KLiCu2Te2 [P-3m1] was studied in PBE, where its direction-averaged hole mass mh (harmonic mean) equals 0.242 m_0.
Hf2ZrO6 [Immm] was studied in PBEsol (remark: doubtful), where its direction-averaged hole mass mh (harmonic mean) equals 0.704 m_0.
M'-YTaO4 [P2/c] (+1% biaxial strain in the (100) plane) was studied in PBE, where its direction-averaged hole mass mh (harmonic mean) equals 1.901 m_0.
Within PBE+D3(BJ), Sb2Se3 [Pnma] (+1% uniaxial strain along [010]) is found to have a direction-averaged hole mass mh (harmonic mean) of 0.408 m_0, a strain energy of 0.512 meV/atom and an applied uniaxial stress (σ > 0 for tension) of 0.633 GPa.
CdMg₃Ge₂Si₂N₈ [P1] was studied in PBE, where its direction-averaged hole mass mh (harmonic mean) equals 1.208 m_0.
Within LDA, ilmenite-type MgGeO₃ [R3̄] (remark: doubtful) is found to have a direction-averaged hole mass mh (harmonic mean) of 1.992 m_0.
VTaO₅ [P2₁/m] (+4.5% [100]/[010] shear strain) was studied in PBEsol, where its direction-averaged hole mass mh (harmonic mean) equals 2.497 m_0, its strain energy equals 4.015 meV/atom and its shear stress component equals 2.305 GPa.
Within PW91, Cs2PbSnCl6 [P4/mmm] is found to have a direction-averaged hole mass mh (harmonic mean) of 0.162 m_0.
Within r²SCAN, half-Heusler CoTiSb [F4̄3m] (at a pressure of 2 GPa) is found to have a direction-averaged hole mass mh (harmonic mean) of 0.707 m_0. In experiments on CoTiSb (half-Heusler C1b, F-43m) at ambient pressure, the hole mass is 1.9 m_e (single crystal, heavy holes, ARPES).
Within rSCAN, ordered Sn₀.₂₅Si₀.₇₅O₂ [P4̄m2] (remark: doubtful) is found to have a direction-averaged hole mass mh (harmonic mean) of 2.319 m_0.
Within PBE, ZrGeO₄ [I4̄m2] (at a pressure of 2 GPa) is found to have a direction-averaged hole mass mh (harmonic mean) of 5.089 m_0.
Within GLLB-SC, HgZn2S2Se [Imm2] is found to have a direction-averaged hole mass mh (harmonic mean) of 0.289 m_0.